Volume: theory against experiment

Tl2CaO4 (Cmcm). Calculations give 13.86 Å³/atom with DFT-r2SCAN. In the lab it is 13.72 Å³/atom (diffraction).

body-centered tetragonal NbO2 (I41/a). Calculations give 11.96 Å³/atom with DFT-PBE, 11.76 Å³/atom with DFT-r2SCAN, 11.6 Å³/atom with DFT-PBEsol, 11.38 Å³/atom with DFT (LDA), 11.96 Å³/atom with B3LYP, 11.64 Å³/atom with PBE0, 11.54 Å³/atom with r²SCAN0 and 11.72 Å³/atom with PET-MAD-S 1.6 (machine-learned potential). In the lab it is 11.71 Å³/atom (diffraction), 11.69 Å³/atom (diffraction), 11.72 Å³/atom (diffraction) and 11.68 Å³/atom (diffraction).

HoAu (Pm-3m). Calculations give 23 Å³/atom with DFT-PBE and 22.42 Å³/atom with DFT-r2SCAN. In the lab it is 22.20 Å³/atom (diffraction).

Y3Si2O8Cl (Pnma). Calculations give 13.43 Å³/atom with DFT-r2SCAN. Measurements give 13.45 Å³/atom (diffraction).